Simulation summary

TiGe2O6 in No. 5
functional: PBE
volume per atom: 16.1 Å^3/atom

HfZrO4 in P21/m
functional: CHGNet 0.3.0+D3(BJ) (machine-learned potential)
volume per atom: 11.3 Å^3/atom

PdHfO3 in R-3
functional: PBE
volume per atom: 12.9 Å^3/atom

Zr3Pd4Si2 in P-62m
functional: SevenNet-l3i5 (machine-learned potential)
remark: doubtful: it relaxed to a cell whose proportions differ from the given one's by over 8%
volume per atom: 17.5 Å^3/atom

Li2BrCl in No. 123
functional: PET-MAD-S 1.6 (machine-learned potential)
volume per atom: 18.6 Å^3/atom

BiSb3S3Te3 in No. 8
functional: rev-vdW-DF2
volume per atom: 29.1 Å^3/atom

Ga2InAl2N5 in No. 8
functional: SevenNet-0 (machine-learned potential)
volume per atom: 9.7 Å^3/atom

WTiO4 in P-421m
functional: PET-OMat-S (machine-learned potential)
remark: doubtful: it relaxed to a cell whose proportions differ from the given one's by over 8%
volume per atom: 11.6 Å^3/atom

SrBi2O6 in P-31m
functional: PBEsol+D3(BJ)
volume per atom: 16.0 Å^3/atom
lab value: volume 15.77 Å³/atom (diffraction)

HfTaTi2Ge4Si4 in No. 21
functional: PBE
volume per atom: 15.9 Å^3/atom

ZrPtP2F2 in No. 6
functional: PBE+D3(BJ)
volume per atom: 18.0 Å^3/atom

CrCo2Si Heusler alloy
functional: MACE-MPA-0 (machine-learned potential)
volume per atom: 11.2 Å^3/atom